r²SCAN run on intermetallic AgCo2Cu2Al5 (space group C2/m) finished: density of states within about 0.2 eV of the Fermi energy = 0.436 states/eV per atom
MVS run on CaNa2SiSe4 (space group I-42m) finished: calculated band-gap energy = 3.27 eV
TM run on intermetallic ScV2Ga4 (space group I4/mmm), P = 8 GPa finished: volume per atom = 14.4 Å3/atom
GGA-PBEsol run on Cr5Si (space group P-3m1) finished: formation enthalpy = -0.17 eV per atom
PBEsol+DMFT run on Fe5Ir (space group P4/mmm) finished: long-time d-shell moment in the paramagnet (maximum over sites) = 1.891 μ_B, largest instantaneous d-shell magnetic moment = 2.401 μ_B
GGA-PBEsol run on Pd4Ge (space group P-1) (remark: without LO-TO splitting) finished: highest-frequency Γ mode without LO–TO splitting = 244 1/cm
GGA-PBEsol run on Ba2PBr (space group R-3m) finished: single-crystal elastic constant C33 = 40.35 GPa, single-crystal elastic constant C44 = 19.21 GPa, Poisson's ratio (Voigt–Reuss–Hill average) = 0.267, longitudinal wave speed cL in a polycrystal = 3.423 km/s, S-wave velocity of the polycrystalline material = 1.930 km/s, θD from elastic constants = 193.8 K
GGA-PBEsol run on lanthanum carbide (space group C2/m) finished: formation enthalpy = -0.22 eV per atom; vs measured: LaC2 (I4/mmm): formation enthalpy = -17 kcal/mol (298 K)
PET-OMat-S (machine-learned potential) run on ordered Mg0.5Hg0.5S0.75Se0.25 (space group R-3m) (remark: without LO-TO splitting) finished: highest-frequency Γ mode without LO–TO splitting = 316 1/cm
GGA-PBEsol run on D019 Ir3W, -1.6% isotropic strain within the (11-20) plane finished: volume per atom = 14.0 Å3/atom; vs measured: unstrained Ir3W (P63/mmc): volume = 14.35 Å³/atom (diffraction)
r²SCAN run on rubidium cobalt hydride Rb3CoH6 (space group Fm-3m), -1.2% isotropic strain within the (111) plane finished: conduction-band effective mass = 0.73 m_0
GGA-PBEsol run on ordered CuBS1.5Se0.5 (space group Pc), uniaxial [100] strain of +3% finished: median energy of optical excitations = 4.898 eV, strain-induced change in total energy = 6.562 meV atom⁻¹, axial stress under uniaxial loading (tensile positive) = 4.983 GPa
HSE run on intermetallic Cr2Pd3Pt3 (space group Fmmm), FM ordering finished: net magnetic moment μ = 0.72 μB/atom
r²SCAN run on magnesium yttrium rhodium silicide MgYRh2Si2 (space group P-3m1) finished: formation enthalpy = -0.92 eV per atom
r²SCAN run on strontium platinum fluoride SrPtF6 (space group Fm-3m), (001)-plane biaxial strain: +4.5%, cell clamped out of plane (remark: doubtful) finished: harmonic mean of the directional hole effective masses = 7.742 m_0
GGA-PBEsol run on intermetallic Ru5RhAl6 (space group Cmmm) finished: formation enthalpy = -0.71 eV per atom
r²SCAN run on CPb3 (space group Pmmn) finished: formation enthalpy = 0.79 eV per atom
PET-OMat-S (machine-learned potential) run on CdPb4S3Se2 (space group I4mm) finished: formation enthalpy = -0.53 eV per atom
r²SCAN run on indium gallium aluminum nitride InGaAlN3 (space group I2_12_12_1) finished: density = 5.698 g cm⁻³, average nearest-neighbor distance ⟨dNN⟩ = 1.957 Å, cell parameter a = 4.619 Å, b lattice parameter = 4.645 Å, unit-cell edge length c = 27.55 Å
PET-OMat-S (machine-learned potential) run on NdIrSb (space group I41md), at 3 GPa finished: volume per atom = 24.0 Å3/atom
HSEsol run on intermetallic Fe3Co4Mn3 (space group P3m1), in the Fe3Co4Pd3 lattice finished: calculated band-gap energy = 0.00 eV
GGA-PBEsol run on sodium neodymium oxide NaNdO2 (space group R-3m) finished: net magnetic moment μ = 0.75 μB/atom
AM05 run on lithium titanium oxide LiTi3O6 (space group Cm) finished: net magnetic moment μ = 0.08 μB/atom
r²SCAN+SOC run on HfTi3P2 (space group I4mm) finished: formation enthalpy = -1.17 eV per atom
r²SCAN run on tantalum selenide Ta2Se3 (space group P2_1/m) finished: shortest Se nearest-neighbour distance = 2.513 Å, longest Se–X distance (X = first-shell neighbor) = 3.072 Å
HSE run on strontium dioxide (space group Pa-3) finished: conduction-band effective mass = 1.63 m_0
PET-OMat-S (machine-learned potential) run on intermetallic Ba6NiAu (space group P-31c) finished: single-crystal elastic constant C44 = 6.97 GPa, Poisson's ratio (Voigt–Reuss–Hill average) = 0.247, longitudinal wave speed cL in a polycrystal = 2.148 km/s, S-wave velocity of the polycrystalline material = 1.244 km/s, θD from elastic constants = 111.0 K
SevenNet-0 (machine-learned potential) run on intermetallic Ni2AgCu2Al5 (space group C2/m), (010)-plane biaxial strain: +2.4%, cell clamped out of plane finished: strain-induced change in total energy = 11.03 meV atom⁻¹, mean biaxial stress (tension positive) = 4.826 GPa
HSE run on In8Al2P8BiSb (space group Pm) finished: calculated smallest direct gap = 0.543 eV
GGA-PBEsol run on ordered Mg0.5Hg0.5SiAs2 (space group Aem2) finished: density = 5.075 g cm⁻³, average nearest-neighbor distance ⟨dNN⟩ = 2.396 Å, cell parameter a = 8.297 Å, b lattice parameter = 8.153 Å, unit-cell edge length c = 11.24 Å
vdW-DF-cx run on Ca4ZnTe5 (space group R-3m) finished: conduction-band effective mass = 0.46 m_0
SCAN+rVV10 run on scandium silver copper fluoride ScAgCu2F8 (space group I-4), +1.2% isotropic strain within the (001) plane finished: net magnetic moment μ = 0.17 μB/atom